Q: What does HSE06@PBE give for SnZr<sub>2</sub>SiO<sub>8</sub> (#119) ((001) in-plane biaxial strain of +1%)?
A: The theoretical band gap is 5.1 eV.

Q: What does mBJ give for Be<sub>2</sub>KBO<sub>3</sub>F<sub>2</sub> (#155)?
A: The mean electron mass is 0.69 m_e.

Q: What does SevenNet-l3i5 (machine-learned potential) give for TiSiO<sub>4</sub> (#3) (-1.5% strain applied along the [001] axis)?
A: The volume is 17 Å³/atom.

Task: estimate the vdW-DF-cx result for PtTe<sub>2</sub> (#164).
Answer: volume 25 Å³/atom
In the lab, it shows a volume of 24.43 Å³/atom (diffraction).

Q: What does LDA give for IrCoSc<sub>2</sub>O<sub>6</sub> (#12) (remark: doubtful: it includes the strain energy of another functional's geometry)?
A: The energy of formation is -2.4 eV/atom.

Task: estimate the MACE-MPA-0 (machine-learned potential) result for AuSc<sub>2</sub>NaO<sub>4</sub> (#12) (-2.4% strain applied along the [100] axis).
Answer: volume 14 Å³/atom

Task: estimate the RPBE result for PtNiGeSi (Pm) (remark: doubtful: it includes the strain energy of another functional's geometry).
Answer: energy of formation -0.4 eV/atom

Q: What does PBEsol give for Al<sub>10</sub>MoW (#149) (shear strain of +4.5% between the [11-20] and [1-100] directions) (remark: doubtful)?
A: The energy relative to the unstrained cell is 8.632 meV/atom.

Q: What does PBEsol give for a sheet of Ge2SSe (remark: without LO-TO splitting)?
A: The top optical phonon is 309 cm-1.

Q: What does WC give for CdAuSb (P4/nmm) (at 4 GPa)?
A: The density of states at the Fermi level is 0.241 states/eV per atom.

Task: estimate the PBE result for Al<sub>10</sub>WTa (#149) (+2.4% strain applied along the [11-20] axis) (remark: doubtful).
Answer: density of states within about 0.4 eV of the Fermi level 0.303 states/eV per atom

Task: estimate the LDA result for MnFeNi6 (P4/mmm).
Answer: density of states within about 0.2 eV of the Fermi level 0.917 states/eV per atom, spin polarisation near the Fermi level -11.19 % and largest spin moment on one atom 2.939 μB

Q: What does PBE give for W<sub>2</sub>GaCuO<sub>8</sub> (#3)?
A: The mean electron mass is 1.64 m_e.

Q: What does SCAN give for Pb2HgSe3 (P-3m1)?
A: The density of states within about 0.4 eV of the Fermi level is 0.566 states/eV per atom.

Task: estimate the PBE result for a two-dimensional structure of TaSe<sub>2</sub>.
Answer: lowest optical phonon at the zone centre (negative if imaginary) 140.3 cm⁻¹

Q: What does MACE-MPA-0 (machine-learned potential) give for CoMo<sub>2</sub>S<sub>4</sub> (#12) ((010) in-plane biaxial strain of -2.25%)?
A: The energy relative to the unstrained cell is 10.10 meV/atom and the mean in-plane stress, positive in tension is -4.745 GPa.